Compound & Symmetry & System & Theory & Volume [Å³/atom] & experiment \\
\hline
C28H12F4N4O2S2 & P-1 & pressurized to 4 GPa & PET-OMat-S+D3(BJ) (machine-learned potential) & 9.4 & C28H12F4N4O2S2 (P-1) at ambient pressure: volume 11.58 Å³/atom (298 K, diffraction) \\